When unstrained C (graphite, P63/mmc) is measured, the highest zone-centre phonon is 1588 cm⁻¹ (E1u infrared-active mode, infrared spectroscopy). With rev-vdW-DF2, we obtain for graphite (C) in P63/mmc (+1% biaxial strain in the (0001) plane) (remark: without LO-TO splitting) a top zone-centre optical mode of 1509 cm⁻¹.

With PET-MAD-S 1.6 (machine-learned potential), we obtain for C1 Hf1 Mo4 N4 in Imm2 (remark: without LO-TO splitting) a top zone-centre optical mode of 665 cm⁻¹.

Calculations on Co7 Mo3 Nb2 W1 in R3m with SevenNet-l3i5 (machine-learned potential) (remark: without LO-TO splitting) yield a top zone-centre optical mode of 387 cm⁻¹.

Experimentally, Si0.75Ge0.25 (diamond-type random alloy, Fd-3m) has a highest zone-centre phonon of 502 cm⁻¹ (film, 300 K, Raman scattering). Calculations on GeSi3 in P-6m2 (-0.75% biaxial strain in the (11-20) plane) with Tersoff (force field) (remark: without LO-TO splitting) yield a top zone-centre optical mode of 530 cm⁻¹.

With PET-OMat-S (machine-learned potential), we obtain for Fe7O8 in R-3m (remark: doubtful; without LO-TO splitting) a top zone-centre optical mode of 546 cm⁻¹.

Calculations on La1 Sr4 in R-3m with PET-OMAD-S (machine-learned potential) (remark: without LO-TO splitting) yield a top zone-centre optical mode of 95 cm⁻¹.

When CsCl (Pm-3m) is measured, the highest zone-centre phonon is 101 cm⁻¹ (film, far-infrared transmission). With GGA-PBE, we obtain for α-CsCl (under biaxial strain of +0.5% in the (001) plane) (remark: without LO-TO splitting) a top zone-centre optical mode of 73 cm⁻¹.

With PET-OMAD-S+D3(BJ) (machine-learned potential), we obtain for Ba1 Sc2 Si2 in P4mm (remark: without LO-TO splitting) a top zone-centre optical mode of 367 cm⁻¹.

With PET-MAD-S 1.6+D3(BJ) (machine-learned potential), we obtain for Al1 As1 Ga3 Sb3 in R3m (remark: without LO-TO splitting) a top zone-centre optical mode of 339 cm⁻¹.

Calculations on PdSeS in P21/c (+0.5% uniaxial strain along [001]) with rVV10 (remark: without LO-TO splitting) yield a top zone-centre optical mode of 400 cm⁻¹.

Calculations on Ba2 O9 Sr1 Zr3 in P4/mmm with MACE-MPA-0 (machine-learned potential) (remark: without LO-TO splitting) yield a top zone-centre optical mode of 775 cm⁻¹.

As measured, unstrained CoSi (B20 cubic, P213) has a highest zone-centre phonon of 423.4 cm⁻¹ (single crystal, 40 K, inelastic neutron scattering). With GFN1-xTB (tight binding), we obtain for FeSi-type CoSi (-1% [001] uniaxial strain) (remark: without LO-TO splitting) a top zone-centre optical mode of 420 cm⁻¹.

Calculations on a sheet of SnSiSSe3 (on the lattice of SnGeSSe3) with GGA-PBEsol (remark: without LO-TO splitting) yield a top zone-centre optical mode of 413 cm⁻¹.

Calculations on PbSnS2 in R-3m with GGA-PBE (remark: without LO-TO splitting) yield a top zone-centre optical mode of 221 cm⁻¹.

With GGA-PBEsol, we obtain for As1 Au1 Ca2 in Fm-3m (under biaxial strain of -3% in the (110) plane) (remark: without LO-TO splitting) a top zone-centre optical mode of 215 cm⁻¹.

Calculations on a two-dimensional (2D) nanosheet of Hf1 Te2 with r²SCAN (remark: without LO-TO splitting) yield a top zone-centre optical mode of 184 cm⁻¹.

As measured, unstrained SnS2 (P-3m1) has a highest zone-centre phonon of 339 cm⁻¹ (single crystal, room-temperature far-infrared reflectivity). With MACE-MPA-0+D3(BJ) (machine-learned potential), we obtain for 2H-SnS2 in P-3m1 (+0.75% shear strain between [11-20] and [0001]) (remark: without LO-TO splitting) a top zone-centre optical mode of 320 cm⁻¹.

Calculations on Ba2SmPaO6 in Fm-3m with MACE-MPA-0 (machine-learned potential) (remark: without LO-TO splitting) yield a top zone-centre optical mode of 738 cm⁻¹.

Calculations on Cd1 Hg1 S1 Te1 in P3m1 with revPBE (remark: without LO-TO splitting) yield a top zone-centre optical mode of 229 cm⁻¹.

With PET-OMAD-S (machine-learned potential), we obtain for Al2 As1 B6 P7 in P3m1 (remark: without LO-TO splitting) a top zone-centre optical mode of 745 cm⁻¹.

With PET-OMAD-S (machine-learned potential), we obtain for Ag3 Cu3 Sn2 in Pm (remark: without LO-TO splitting) a top zone-centre optical mode of 193 cm⁻¹.

Experiment gives unstrained La2O3 (P-3m1) a highest zone-centre phonon of 408 cm⁻¹ (single crystal, Raman spectroscopy). With PET-OMat-S+D3(BJ) (machine-learned potential), we obtain for hexagonal La2O3 in P-3m1 (-2.4% biaxial strain in the (0001) plane, other dimensions held) (remark: without LO-TO splitting) a top zone-centre optical mode of 457 cm⁻¹.

Calculations on Al1 In1 N1 Sb1 in P3m1 with GGA-PBEsol (remark: without LO-TO splitting) yield a top zone-centre optical mode of 661 cm⁻¹.

With GGA-PBEsol, we obtain for a two-dimensional (2D) nanosheet of Nb1 Se2 (remark: without LO-TO splitting) a top zone-centre optical mode of 295 cm⁻¹.

With Stillinger-Weber (force field), we obtain for wurtzite CdSe in P63mc (remark: without LO-TO splitting) a top zone-centre optical mode of 260 cm⁻¹.

When HgTe (zinc blende, F-43m) is measured, the highest zone-centre phonon is 116 cm⁻¹ (film, 1.5 K, resonant Raman scattering). Calculations on cinnabar HgTe in P3121 (at 4 gigapascals) with PW91 (remark: without LO-TO splitting) yield a top zone-centre optical mode of 145 cm⁻¹.

Calculations on Nb1 P2 Ta1 in Imm2 (+1% uniaxial deformation along [100], cell otherwise fixed) with GGA-PBE (remark: doubtful: the k-mesh, or the interpolation on it, may be too coarse; without LO-TO splitting) yield a top zone-centre optical mode of 389 cm⁻¹.

With r²SCAN, we obtain for hexagonal close-packed Pd (remark: without LO-TO splitting) a top zone-centre optical mode of 213 cm⁻¹.

With PET-OMAD-S (machine-learned potential), we obtain for Cl1 Ge1 Sb1 in P3m1 (remark: doubtful: it relaxed to a cell whose proportions differ from the given one's by over 8%; without LO-TO splitting) a top zone-centre optical mode of 161 cm⁻¹.

Experiment gives Si0.5Ge0.5 (diamond-type random alloy, Fd-3m) a highest zone-centre phonon of 490 cm⁻¹ (film, 300 K, Raman scattering). Calculations on zinc-blende SiGe in F-43m with GFN1-xTB (tight binding) (remark: without LO-TO splitting) yield a top zone-centre optical mode of 332 cm⁻¹.

Calculations on Ge1 Si1 W1 in I4mm with GGA-PBEsol (remark: without LO-TO splitting) yield a top zone-centre optical mode of 369 cm⁻¹.

When BaO (Fm-3m) at ambient pressure is measured, the highest zone-centre phonon is 146 cm⁻¹ (infrared TO mode). With PET-MAD-S 1.6+D3(BJ) (machine-learned potential), we obtain for B1 BaO (at 2 gigapascals) (remark: without LO-TO splitting) a top zone-centre optical mode of 135 cm⁻¹.